Calculated properties

Q: What does DFT (PBE) give for Zn<sub>2</sub>SeTe in P3m1, No. 156?
A: The density is 5.300 g/cc, the avg. NN distance r<sub>NN</sub> is 2.533 angstrom, the length of lattice vector a is 4.205 angstrom, the unit-cell edge length c is 6.903 angstrom and the average nearest-neighbor distance at the 4-coordinate Zn site is 2.581 angstrom.

When SnO2 (P42/mnm) is measured, the density is 6.992 g/cm³ (cassiterite, X-ray density) and a = 4.738, c = 3.187 Å (tetragonal).
Q: What does DFT (PBEsol) give for rutile SnO2 in P42/mnm?
A: The density is 6.807 g/cc, the avg. NN distance r<sub>NN</sub> is 2.070 angstrom, the length of lattice vector a is 4.778 angstrom, the unit-cell edge length c is 3.221 angstrom and the average nearest-neighbor distance at the 6-coordinate Sn site is 2.073 angstrom.

Q: What does DFT (PBE) give for CeNi4Sn in Cmmm?
A: The density is 8.707 g/cc, the avg. NN distance r<sub>NN</sub> is 2.547 angstrom, the length of lattice vector a is 5.124 angstrom, the b-axis lattice constant is 8.807 angstrom, the unit-cell edge length c is 4.172 angstrom and the average nearest-neighbor distance at the 8-coordinate Sn site is 2.612 angstrom.

Q: What does DFT (PBE) give for LuAl<sub>3</sub>O<sub>6</sub> in R3, No. 146?
A: The density is 5.951 g/cc, the avg. NN distance r<sub>NN</sub> is 1.915 angstrom, the length of lattice vector a is 5.040 angstrom, the unit-cell edge length c is 13.39 angstrom and the average nearest-neighbor distance at the 6-coordinate Lu site is 2.246 angstrom.

Q: What does rev-vdW-DF2 give for NiZnO2 in R-3m?
A: The density is 5.599 g/cc, the avg. NN distance r<sub>NN</sub> is 1.924 angstrom, the length of lattice vector a is 3.333 angstrom, the unit-cell edge length c is 28.87 angstrom and the average nearest-neighbor distance at the 4-coordinate Ni site is 1.970 angstrom.

Task: estimate the DFT (PBEsol) result for SnWO<sub>5</sub> in I4mm, No. 107.
Answer: density 4.856 g/cc, avg. NN distance r<sub>NN</sub> 1.860 angstrom, length of lattice vector a 5.300 angstrom, unit-cell edge length c 9.315 angstrom and average nearest-neighbor distance at the 5-coordinate Sn site 1.988 angstrom

Measurements on KMgAs (P4/nmm) find a = 4.546, c = 7.716 Å.
Task: estimate the DFT (PBEsol) result for KMgAs in P4/nmm.
Answer: density 2.909 g/cc, avg. NN distance r<sub>NN</sub> 2.954 angstrom, length of lattice vector a 4.524 angstrom, unit-cell edge length c 7.716 angstrom and average nearest-neighbor distance at the 4-coordinate As site 2.712 angstrom

Task: estimate the DFT (PBEsol) result for PtRhCu<sub>2</sub> in R3m, No. 160.
Answer: density 13.58 g/cc, avg. NN distance r<sub>NN</sub> 2.551 angstrom, length of lattice vector a 2.659 angstrom, unit-cell edge length c 25.48 angstrom and average nearest-neighbor distance at the 12-coordinate Rh site 2.668 angstrom

Q: What does DFT (r2SCAN) give for LuScTa<sub>2</sub>O<sub>8</sub> in P2, No. 3?
A: The density is 8.103 g/cc, the avg. NN distance r<sub>NN</sub> is 1.966 angstrom, the length of lattice vector a is 4.919 angstrom, the b-axis lattice constant is 5.714 angstrom, the unit-cell edge length c is 5.180 angstrom and the angle β between the conventional lattice vectors a and c is 92.49 degrees.

Measurements on HfFeGe (P-62m) find a = 6.56, c = 3.725 Å (single crystal, single-crystal X-ray diffraction).
Task: estimate the DFT (PBEsol) result for HfFeGe in P-62m, No. 189.
Answer: density 11.59 g/cc, avg. NN distance r<sub>NN</sub> 2.512 angstrom, length of lattice vector a 6.438 angstrom, unit-cell edge length c 3.676 angstrom and average nearest-neighbor distance at the 15-coordinate Hf site 2.960 angstrom

Task: estimate the DFT (PBE) result for MgN<sub>2</sub> in I4/mmm, No. 139.
Answer: density 2.857 g/cc, avg. NN distance r<sub>NN</sub> 1.550 angstrom, length of lattice vector a 3.346 angstrom, unit-cell edge length c 5.432 angstrom and average nearest-neighbor distance at the 10-coordinate Mg site 2.376 angstrom

Task: estimate the DFT (PBE) result for ZrPbSi2Ge4 in Pm.
Answer: density 5.841 g/cc, avg. NN distance r<sub>NN</sub> 2.571 angstrom, length of lattice vector a 7.079 angstrom, b-axis lattice constant 3.966 angstrom, unit-cell edge length c 13.13 angstrom and angle β between the conventional lattice vectors a and c 95.96 degrees

Q: What does DFT (PBEsol) give for L21 Ru<sub>2</sub>FeSn (ε<sub>biax</sub> = +1.2% in the (001) plane)?
A: The density is 10.65 g/cc, the avg. NN distance r<sub>NN</sub> is 2.673 angstrom, the min. Ru–1NN distance is 2.673 angstrom, the largest Ru–ligand distance in the first coordination shell is 2.673 angstrom and the lattice strain Δd/d<sub>0</sub> of the (001) planes is -1.265 %.

As measured, unstrained BaZrO3 (Pm-3m) has a density of 6.26 g/cm³ (pycnometry).
Q: What does DFT (PBEsol) give for cubic perovskite BaZrO<sub>3</sub> (ε<sub>biax</sub> = +2% in the (110) plane)?
A: The density is 6.079 g/cc, the avg. NN distance r<sub>NN</sub> is 2.274 angstrom, the min. Zr–1NN distance is 2.103 angstrom, the largest Zr–ligand distance in the first coordination shell is 2.137 angstrom and the lattice strain Δd/d<sub>0</sub> of the (110) planes is -1.337 %.

Q: What does DFT (PBE) give for HfRuN<sub>2</sub> in P-6m2, No. 187?
A: The density is 11.58 g/cc, the avg. NN distance r<sub>NN</sub> is 2.225 angstrom, the length of lattice vector a is 3.125 angstrom, the unit-cell edge length c is 5.215 angstrom and the average nearest-neighbor distance at the 6-coordinate Ru site is 2.227 angstrom.

Q: What does DFT (PBEsol) give for Mo2HfTiO8 in Immm?
A: The density is 6.675 g/cc, the avg. NN distance r<sub>NN</sub> is 1.999 angstrom, the length of lattice vector a is 6.193 angstrom, the b-axis lattice constant is 6.598 angstrom, the unit-cell edge length c is 6.650 angstrom and the average nearest-neighbor distance at the 6-coordinate Mo site is 2.009 angstrom.